Calculated properties

the platinum palladium nickel silicide PtPd<sub>2</sub>NiSi<sub>4</sub> (No. 6) (+2% (010) biaxial strain, out-of-plane dimension fixed) was studied in GGA-PBEsol, where its calculated energy band gap equals 0.0 eV.
Within GGA-PBE, PbSnSTe (P4/mmm) (at 2 GPa) is found to have an average volume per atom of 29 Å^3/atom.
Within GGA-PBE, Cd<sub>2</sub>SnGeO<sub>6</sub> (No. 146) is found to have a heat of formation of -1.4 eV/atom.
A free-standing 2D crystal of WNbS<sub>2</sub>Te<sub>2</sub> was studied in PET-OMat-S (machine-learned potential), where its wavenumber of the lowest-lying optical phonon at the Brillouin zone centre (negative if imaginary) equals 89.06 1/cm.
Within revPBE, α-Ga2O3 (R-3c) (remark: doubtful: it includes the strain energy of another functional's geometry) is found to have a heat of formation of -1.6 eV/atom. In the lab, Ga2O3 (β, monoclinic, C2/m) shows a formation enthalpy of -1089.1 kJ/mol, or -2.2576 eV/atom.
Within GGA-PBEsol, Ta<sub>5</sub>CO<sub>4</sub> (No. 166) (at p = 3 GPa) is found to have an electronic DOS in a window of about ±0.2 eV centered on the Fermi energy of 0.427 states/eV per atom.
hexagonal LaCl<sub>3</sub> (-2.4% (0001) biaxial strain) was studied in PET-MAD-S 1.6 (machine-learned potential), where its energy difference ΔE with respect to the unstrained lattice equals 3.827 meV per atom and its average in-plane normal stress (+ tensile, − compressive) equals -0.993 GPa.
Within MACE-MPA-0 (machine-learned potential), In (I4/mmm) (remark: doubtful) is found to have a longitudinal sound speed in the polycrystalline material of 2.186 km s⁻¹, a v<sub>t</sub> (polycrystal) of 0.683 km s⁻¹ and a Debye temperature from elastic constants of 77.04 K. Experimentally, it has a longitudinal speed of sound of 2460 m/s (A6 (tetragonal)), a transverse speed of sound of 710 m/s, or 0.71 km/s (A6 (tetragonal)) and a Debye temperature of 109 K (tetragonal).
Within WC, a free-standing 2D crystal of SnScSbSe<sub>4</sub> (remark: doubtful) is found to have an ionization potential of 5.0 eV.
Within GGA-PBEsol, the silver tantalum niobium oxide Ag<sub>2</sub>TaNbO<sub>6</sub> (No. 146) (+2.4% (0001) biaxial strain) is found to have an average volume per atom of 12 Å^3/atom.
the calcium bismuth tantalum oxide Ca<sub>2</sub>BiTaO<sub>6</sub> (No. 87) (at p = 8 GPa) was studied in DFT-LDA, where its unit-cell parameter a equals 5.586 Å, its c-axis length equals 8.260 Å, its mass density equals 7.295 g/cm^3, its ⟨d<sub>NN</sub>⟩ equals 2.064 Å, its shortest center-to-vertex distance in the O coordination polyhedron equals 1.935 Å and its maximum first-shell O–neighbour separation r<sub>max</sub> equals 1.953 Å.
Within GGA-PBEsol, the copper phosphide CuP<sub>2</sub> (No. 14) (+1.6% axial strain in the [010] direction) (remark: without LO-TO splitting) is found to have a top zone-centre optical mode of 484 1/cm. In the lab, CuP2 (monoclinic, P21/c) shows a highest zone-centre phonon of 496 cm⁻¹ (film, 300 K, Raman).
Within GGA-PBE, the cadmium mercury selenide CdHgSe<sub>2</sub> (No. 156) (-0.75% axial strain in the [1-100] direction) is found to have an energy difference ΔE with respect to the unstrained lattice of 0.218 meV per atom and an applied uniaxial stress (σ > 0 for tension) of -0.277 GPa.
TaNbMo4 (F-43m) was studied in SevenNet-0 (machine-learned potential), where its Hill-averaged shear modulus G<sub>H</sub> equals 26.88 GPa, its isotropic Young's modulus in the Voigt–Reuss–Hill (VRH) scheme equals 77.22 GPa, its C11 equals 226.2 GPa, its C12 equals 190.8 GPa, its C44 equals 35.55 GPa and its Hill-averaged Poisson ratio equals 0.436.
Within PET-OMat-S (machine-learned potential), zinc-blende FeN (F-43m) (+0.8% uniaxial strain along [110]) (remark: without LO-TO splitting) is found to have a top zone-centre optical mode of 608 1/cm.
Within GGA-PBE, GeSi2O6 (C2) (-1% uniaxial strain along [001]) is found to have a calculated minimum direct energy gap of 4.752 eV.